Calculated properties

## Sn<sub>5</sub>Ge (F222), (001) biaxial strain, ε = -3%
DFT (PBEsol) results
a-axis lattice constant: 3.021 Å
cell length b: 7.818 Å
lattice parameter c: 24.96 Å
D<sub>calc</sub>: 7.506 g/cc
average nearest-neighbor distance: 2.912 Å
d<sub>min</sub>(Ge–first shell): 2.817 Å

## Mo3Ni3Ge2Si (P-6)
LAK results
density of states N(E) averaged over approximately E<sub>F</sub> ± 0.2 eV: 0.753 states/eV per atom

## Al<sub>3</sub>B<sub>5</sub>As<sub>8</sub> (Cm), (010) biaxial strain, ε = +2%
DFT (r2SCAN) results
first-shell Al bond distance (max.): 2.533 Å
ε<sub>zz</sub> (z normal to the (010) plane): -1.015 %

## Ga<sub>3</sub>As<sub>2</sub>Sb (P3m1)
DFT (r2SCAN) results
remark: doubtful: it includes the strain energy of another functional's geometry
E<sub>form</sub>: -0.35 eV per atom

## ordered ZnSe<sub>0.5</sub>S<sub>0.5</sub> (P3m1), uniaxial strain ε = +2% along [11-20]
DFT (PBEsol) results
calculated E<sub>g</sub> (direct): 1.368 eV

## Zn<sub>3</sub>S<sub>2</sub>Te (P3m1), (0001) biaxial strain, ε = +1%
PET-OMAD-S (machine-learned potential) results
volume per atom: 22.3 Å³ per atom

## SnSiO4 (Cmmm), +1% biaxial strain in the (010) plane, other dimensions held
SevenNet-l3i5 (machine-learned potential) results
remark: without LO-TO splitting
highest phonon wavenumber at q = 0 (without LO–TO splitting): 781 1/cm

## ScInN2 (C2/m), -1.5% biaxial strain in the (001) plane
PET-MAD-S 1.6 (machine-learned potential) results
volume per atom: 11.7 Å³ per atom

## InAlPSb (R3m)
DFT (PBEsol) results
remark: without LO-TO splitting
highest phonon wavenumber at q = 0 (without LO–TO splitting): 410 1/cm

## GeSi4C5 (P3m1)
DFT (PBE) results
C<sub>13</sub>: 50.25 GPa
C<sub>33</sub>: 513.6 GPa
C<sub>44</sub>: 150.3 GPa

## CuZr (Cm), (010) biaxial strain, ε = -1%
EAM (force field) results
remark: doubtful: it relaxed to a cell whose proportions differ from the given one's by over 8%
elastic strain energy: 1.790 meV per atom
average in-plane stress (tensile positive): -1.582 GPa

## ordered NbMoS<sub>2.5</sub>Se<sub>1.5</sub>, two-dimensional (2D) nanosheet
PW91 results
calculated energy gap: 0.00 eV

## NbMo (R-3m)
DFT (PBE) results
minimum optical phonon frequency ω<sub>min</sub> at the Γ point (imaginary modes negative): 169.6 1/cm

## Ti<sub>2</sub>VWSi<sub>8</sub> (C222), (001) biaxial strain, ε = -3%
CHGNet 0.3.0 (machine-learned potential) results
volume per atom: 13.3 Å³ per atom

## Mg<sub>2</sub>TiGeO<sub>6</sub> (R3)
SevenNet-l3i5 (machine-learned potential) results
E<sub>form</sub>: -2.52 eV per atom

## Al<sub>2</sub>Pt (I4/mcm), with the lattice vectors of Al<sub>2</sub>Cu
DFT (r2SCAN) results
density of states N(E) averaged over approximately E<sub>F</sub> ± 0.4 eV: 0.290 states/eV per atom

## Na<sub>2</sub>MnGe<sub>2</sub>O<sub>6</sub> (Fdd2)
PBE+U results
E<sub>form</sub>: -2.13 eV per atom

## IrCoNiAl3 (P3m1)
DFT (PBE) results
density of states N(E) averaged over approximately E<sub>F</sub> ± 0.2 eV: 0.615 states/eV per atom
DOS spin polarization near E<sub>F</sub>: -7.91 %
maximum local spin moment: 0.361 μ_B

## CaMgHf2P4 (P4/mmm, No. 123), +2.25% shear strain between [110] and [001]
DFT (PBE) results
elastic strain energy: 1.344 meV per atom
shear stress: 0.997 GPa

## SiS<sub>2</sub> (Ibam), under 8 GPa pressure
PBE+D3(BJ) results
volume per atom: 18.4 Å³ per atom
measured: SiS2 (I-42d) at ambient pressure: volume 21.34 Å³/atom (diffraction)

## 8H-ZnS (P6<sub>3</sub>mc), (0001) biaxial strain, ε = +0.8%
DFT (r2SCAN) results
orientationally averaged effective hole mass (harmonic average): 0.440 m0
elastic strain energy: 1.150 meV per atom
average in-plane stress (tensile positive): 1.313 GPa
measured: unstrained ZnS (phase not stated): hole mass 0.59 m_e

## Co (Fm-3m)
DFT (PBE) results
volume per atom: 10.9 Å³ per atom
measured: volume 11.13 Å³/atom (diffraction)

## Ni<sub>2</sub>AgGe (Fm-3m)
DFT (r2SCAN) results
bulk elastic modulus: 168 GPa

## TaSiC<sub>2</sub> (R3m)
PET-MAD-S 1.6 (machine-learned potential) results
E<sub>form</sub>: -0.06 eV per atom

## HfNiSi<sub>2</sub> (Pmn2<sub>1</sub>), uniaxial strain ε = +0.75% along [100]
MACE-MPA-0 (machine-learned potential) results
elastic strain energy: 0.403 meV per atom
applied uniaxial stress (σ > 0 for tension): 1.191 GPa

## Mg<sub>6</sub>S<sub>2</sub>SeTe<sub>3</sub> (Cm)
DFT (PBEsol) results
orientationally averaged effective hole mass (harmonic average): 0.827 m0

## SrAlSiH (P3m1), with the lattice vectors of SrAlGeH
DFT (r2SCAN) results
polycrystalline shear modulus in the Voigt-Reuss-Hill approximation: 43.21 GPa
isotropic Young's modulus in the Voigt–Reuss–Hill (VRH) scheme: 101.9 GPa
C<sub>11</sub>: 144.0 GPa
C<sub>12</sub>: 36.10 GPa
C<sub>13</sub>: 20.15 GPa

## AgAs<sub>3</sub> (Pm-3m)
PBE+D3 results
remark: doubtful: the k-mesh, or the interpolation on it, may be too coarse
density of states N(E) averaged over approximately E<sub>F</sub> ± 0.2 eV: 0.591 states/eV per atom
mean Fermi speed: 6.791 10⁵ m/s

## OsRh<sub>3</sub>B<sub>8</sub> (Amm2), (001) biaxial strain, ε = -2.4%
DFT (r2SCAN) results
density of states N(E) averaged over approximately E<sub>F</sub> ± 0.4 eV: 0.400 states/eV per atom

## Pb<sub>5</sub>C<sub>4</sub>Ge (R3m)
DFT (PBEsol) results
a-axis lattice constant: 3.824 Å
lattice parameter c: 49.09 Å
D<sub>calc</sub>: 9.266 g/cc
average nearest-neighbor distance: 2.332 Å
d<sub>min</sub>(Pb–first shell): 2.261 Å
first-shell Pb bond distance (max.): 2.335 Å

## Zr4HfN5 (R-3m)
SevenNet-l3i5 (machine-learned potential) results
E<sub>form</sub>: -1.74 eV per atom

## Au<sub>2</sub>PbPSb (Amm2)
SevenNet-l3i5 (machine-learned potential) results
E<sub>form</sub>: 0.01 eV per atom